Simulation summary

TASK predicts that In4GaP5 (space group I-4) has a calculated VBM–CBM gap of 1.93 eV. In the lab, Ga0.2In0.8P (alloy, F-43m) shows a band gap of 1.54 eV (single crystal, 300 K, direct, absorption).

LDA predicts that 4H-SiC (space group P6₃mc) has a calculated VBM–CBM gap of 2.18 eV. In the lab, it shows a band gap of 3.2 eV (4H, scanning tunnelling spectroscopy).

TASK predicts that ordered Hg₀.₅Zn₀.₅S₀.₅Se₀.₅ (space group P6₃mc) has a calculated VBM–CBM gap of 1.36 eV.

DD-PBE0 predicts that Mg2RuH6 (space group Fm-3m) has a calculated VBM–CBM gap of 4.91 eV.

HSE06 gives MgLaY (space group I4mm) a calculated VBM–CBM gap of 0.00 eV.

HSE06 gives Ta₂GeP (space group Pc) a calculated VBM–CBM gap of 0.00 eV.

HSE06 predicts that Ba₂YSbO₆ (space group R-3) has a calculated VBM–CBM gap of 5.73 eV.

HSE06 predicts that ordered Hg₀.₂Cd₀.₈Se₀.₂Te₀.₈ (space group R3m) (+1.5% biaxial strain in the (0001) plane, other dimensions held) has a calculated VBM–CBM gap of 0.74 eV.